Task: estimate the DFT (r2SCAN) result for orthorhombic TaVO<sub>5</sub> (Pmc2<sub>1</sub>).
Answer: calculated widest DOS gap near the Fermi level E<sub>F</sub> 1.929 eV and calculated ε(lowest unoccupied) − ε(highest occupied) 1.929 eV

Q: What does SCAN+rVV10 give for Ag substituting for Pb (7-fold site) in Pb3Zr2TiO9 (Cm) (1 in 9)?
A: The calculated widest DOS gap near the Fermi level E<sub>F</sub> is 2.765 eV and the calculated ε(lowest unoccupied) − ε(highest occupied) is 0.490 eV.

Task: estimate the DFT (r2SCAN) result for Te-site Sb (10-fold site) in tetragonal Tl<sub>4</sub>PbTe<sub>3</sub> (I4/mcm) (Sb doping level: 8.33%).
Answer: calculated widest DOS gap near the Fermi level E<sub>F</sub> 0.563 eV and calculated ε(lowest unoccupied) − ε(highest occupied) 0.000 eV
Experimentally, undoped Tl4PbTe3 (tetragonal, I4/mcm) has a band gap of 0.19 eV (single crystal, ellipsometry / UV-vis diffuse reflectance).

Task: estimate the TASK result for rhombohedral ordered Cd<sub>0.25</sub>Zn<sub>0.75</sub>Te (R3m).
Answer: calculated widest DOS gap near the Fermi level E<sub>F</sub> 2.165 eV and calculated ε(lowest unoccupied) − ε(highest occupied) 2.165 eV

Q: What does PBEsol+D3 give for Br substituting for I in AlICl6 (P21) (1 in 6)?
A: The calculated widest DOS gap near the Fermi level E<sub>F</sub> is 1.489 eV and the calculated ε(lowest unoccupied) − ε(highest occupied) is 1.489 eV.

Q: What does PBEsol+D3 give for zero-dimensional perovskite tetracesium lead hexabromide?
A: The calculated widest DOS gap near the Fermi level E<sub>F</sub> is 3.925 eV and the calculated ε(lowest unoccupied) − ε(highest occupied) is 3.925 eV.
In experiments on it, the optical gap is 3.94 eV (single crystal, 295 K, optical absorption).

Q: What does HSE06+SOC give for orthorhombic Cs<sub>2</sub>Li<sub>2</sub>HfSe<sub>4</sub> (C222)?
A: The calculated widest DOS gap near the Fermi level E<sub>F</sub> is 3.562 eV and the calculated ε(lowest unoccupied) − ε(highest occupied) is 3.562 eV.

Task: estimate the RS-DDH result for shcherbinaite (vanadia).
Answer: calculated widest DOS gap near the Fermi level E<sub>F</sub> 3.769 eV and calculated ε(lowest unoccupied) − ε(highest occupied) 3.769 eV
In experiments on it, the band gap is 2.06 eV (powder, diffuse reflectance).

Task: estimate the hybrid DFT (HSE06) result for stannite copper zinc tin selenide (remark: doubtful).
Answer: calculated widest DOS gap near the Fermi level E<sub>F</sub> 0.638 eV
As measured, Cu2ZnSnSe4 (kesterite, I-4) has a band gap of 1.0 eV (approximate value).

Task: estimate the r2SCAN+D3(BJ) result for P-site Ge (site 4 of 8) in monoclinic ordered Ga<sub>0.625</sub>Al<sub>0.375</sub>P (Cm) (1/16 substitution) (remark: doubtful: the moment doesn't fit the electron count, so bands are partly filled on this k-mesh).
Answer: calculated widest DOS gap near the Fermi level E<sub>F</sub> 1.143 eV and calculated ε(lowest unoccupied) − ε(highest occupied) 0.000 eV

Task: estimate the EV93 result for Zn-site Pd in wurtzite zinc telluride (1/18 substitution).
Answer: calculated widest DOS gap near the Fermi level E<sub>F</sub> 1.395 eV and calculated ε(lowest unoccupied) − ε(highest occupied) 0.000 eV
In the lab, ZnTe (P63mc) shows a band gap of 2.3 eV (nanostructure, micro-photoluminescence of single nanowires at room temperature).

Q: What does r2SCAN+D3(BJ)-ATM give for a neutral S-site vacancy in tetragonal AuAlS<sub>2</sub> (P4<sub>2</sub>/m) (supercell size: 32 atoms)?
A: The calculated widest DOS gap near the Fermi level E<sub>F</sub> is 3.153 eV and the calculated ε(lowest unoccupied) − ε(highest occupied) is 3.153 eV.

Task: estimate the RS-DDH result for Ti substituting for Ta (5-fold site) in KTaO3 (C2/m) (12.5% Ti).
Answer: calculated widest DOS gap near the Fermi level E<sub>F</sub> 4.064 eV, net magnetic moment of the simulation cell (spin only) 1 μB and maximum site-projected spin moment 0.299 μB
Experimentally, KTaO3 (Pm-3m) has a band gap of 3.5 eV (n-type).

Task: estimate the r2SCAN+rVV10 result for N-site C (next to 3 Mg, 1 Ti and 2 Zr) in monoclinic Mg<sub>2</sub>ZrTiN<sub>4</sub> (P2/m) (1/16 substitution).
Answer: calculated widest DOS gap near the Fermi level E<sub>F</sub> 0.802 eV and calculated ε(lowest unoccupied) − ε(highest occupied) 0.000 eV

Task: estimate the hybrid DFT (HSE06) result for rhombohedral In<sub>3</sub>Ga<sub>4</sub>P<sub>7</sub> (R3m).
Answer: calculated widest DOS gap near the Fermi level E<sub>F</sub> 1.659 eV and calculated ε(lowest unoccupied) − ε(highest occupied) 1.659 eV

Q: What does hybrid DFT (HSE06) give for a neutral In interstitial in Al3GaInP5 (Cm) (supercell size: 30 atoms)?
A: The calculated widest DOS gap near the Fermi level E<sub>F</sub> is 0.451 eV and the calculated ε(lowest unoccupied) − ε(highest occupied) is 0.000 eV.

Q: What does r2SCAN+D3(BJ)-ATM give for rhombohedral CdAl<sub>4</sub>P<sub>4</sub>Se (R3m)?
A: The calculated widest DOS gap near the Fermi level E<sub>F</sub> is 1.863 eV and the calculated ε(lowest unoccupied) − ε(highest occupied) is 1.863 eV.

Q: What does hybrid DFT (HSE06) give for Ge-site Bi in triclinic K<sub>3</sub>H<sub>2</sub>GeNO<sub>3</sub> (P-1) (1/4 substitution)?
A: The calculated widest DOS gap near the Fermi level E<sub>F</sub> is 1.841 eV, the calculated ε(lowest unoccupied) − ε(highest occupied) is 1.726 eV, the net magnetic moment of the simulation cell (spin only) is 1 μB and the maximum site-projected spin moment is 0.253 μB.

Q: What does DFT-LDA give for a neutral native Ga interstitial in rhombohedral Ga<sub>3</sub>Al<sub>5</sub>P<sub>7</sub>As (R3m) (supercell size: 48 atoms)?
A: The calculated widest DOS gap near the Fermi level E<sub>F</sub> is 1.238 eV and the calculated ε(lowest unoccupied) − ε(highest occupied) is 0.000 eV.

Q: What does DFT (r2SCAN) give for S substituting for P (next to 4 In) in In4GaP4As (I-4m2) (1 in 12)?
A: The calculated widest DOS gap near the Fermi level E<sub>F</sub> is 0.754 eV and the calculated ε(lowest unoccupied) − ε(highest occupied) is 0.000 eV.

Q: What does DFT-LDA give for orthorhombic Ga<sub>5</sub>As<sub>3</sub>Se<sub>3</sub> (Pmm2)?
A: The calculated widest DOS gap near the Fermi level E<sub>F</sub> is 0.266 eV and the calculated ε(lowest unoccupied) − ε(highest occupied) is 0.266 eV.
When Ga2.5As1.5Se1.5 (alloy, sphalerite, F-43m) is measured, the band gap is 1.6 eV (conductivity and Hall vs temperature).

Q: What does hybrid DFT (HSE06) give for orthorhombic BaSrSi (Pnma)?
A: The calculated widest DOS gap near the Fermi level E<sub>F</sub> is 0.354 eV and the calculated ε(lowest unoccupied) − ε(highest occupied) is 0.354 eV.

Q: What does DD-RSH-CAM give for rhombohedral HgIn<sub>4</sub>P<sub>4</sub>S (R3m)?
A: The calculated widest DOS gap near the Fermi level E<sub>F</sub> is 1.134 eV and the calculated ε(lowest unoccupied) − ε(highest occupied) is 1.134 eV.

Q: What does hybrid DFT (HSE06) give for a neutral Si vacancy in Na2MnSiSe4 (P-4) (32-atom cell)?
A: The calculated widest DOS gap near the Fermi level E<sub>F</sub> is 1.829 eV, the calculated ε(lowest unoccupied) − ε(highest occupied) is 0.721 eV, the net magnetic moment of the simulation cell (spin only) is 0.000 μB and the maximum site-projected spin moment is 4.106 μB.

Q: What does hybrid DFT (HSE06) give for a neutral N-site vacancy (site 2 of 3) in tetragonal ordered In<sub>0.6</sub>Al<sub>0.4</sub>N (I-4m2) (supercell size: 50 atoms)?
A: The calculated widest DOS gap near the Fermi level E<sub>F</sub> is 2.234 eV and the calculated ε(lowest unoccupied) − ε(highest occupied) is 0.000 eV.
Experimentally, In0.6Al0.4N (alloy, P63mc) has an optical gap of 2.3 eV (film, 298 K, apparent gap, high residual carrier concentration, optical transmittance).

Task: estimate the HISS result for hexagonal TlCoCl<sub>3</sub> (thallium cobalt trichloride) (P6<sub>3</sub>/mmc).
Answer: calculated widest DOS gap near the Fermi level E<sub>F</sub> 3.980 eV, calculated ε(lowest unoccupied) − ε(highest occupied) 3.980 eV and maximum site-projected spin moment 2.727 μB

Q: What does TM give for Se substituting for O in Ba2LaTaO6 (R-3) (1 in 18)?
A: The calculated widest DOS gap near the Fermi level E<sub>F</sub> is 2.681 eV and the calculated ε(lowest unoccupied) − ε(highest occupied) is 2.681 eV.

Task: estimate the M06-2X result for Te-site S (3-fold site) in Chevrel-phase Mo<sub>3</sub>Te<sub>4</sub> (1/16 substitution).
Answer: calculated widest DOS gap near the Fermi level E<sub>F</sub> 1.513 eV
In the lab, undoped Mo3Te4 (hR15, R-3) shows a band gap of 0 eV (a metal, no gap).

Task: estimate the hybrid DFT (HSE06) result for Te-site I in trigonal LuAgTe<sub>2</sub> (P-3m1) (1/18 substitution).
Answer: calculated widest DOS gap near the Fermi level E<sub>F</sub> 1.368 eV and calculated ε(lowest unoccupied) − ε(highest occupied) 0.000 eV

Task: estimate the DFT (PBEsol) result for a neutral H interstitial in Ag3PO4 (R3c) (32-atom cell).
Answer: calculated widest DOS gap near the Fermi level E<sub>F</sub> 0.229 eV and calculated ε(lowest unoccupied) − ε(highest occupied) 0.000 eV

Task: estimate the rVV10 result for S-site O (site 1 of 3) in monoclinic ordered SiS<sub>1.5</sub>Se<sub>0.5</sub> (Cm) (O doping level: 4.17%).
Answer: calculated widest DOS gap near the Fermi level E<sub>F</sub> 2.144 eV and calculated ε(lowest unoccupied) − ε(highest occupied) 2.144 eV

Task: estimate the hybrid DFT (HSE06) result for a neutral O-site vacancy (next to 2 Li, 1 Nb and 1 Ta) in orthorhombic Li<sub>2</sub>TaNbO<sub>6</sub> (Pmm2) (supercell size: 40 atoms).
Answer: calculated widest DOS gap near the Fermi level E<sub>F</sub> 2.854 eV, calculated ε(lowest unoccupied) − ε(highest occupied) 0.293 eV, net magnetic moment of the simulation cell (spin only) 2 μB and maximum site-projected spin moment 0.680 μB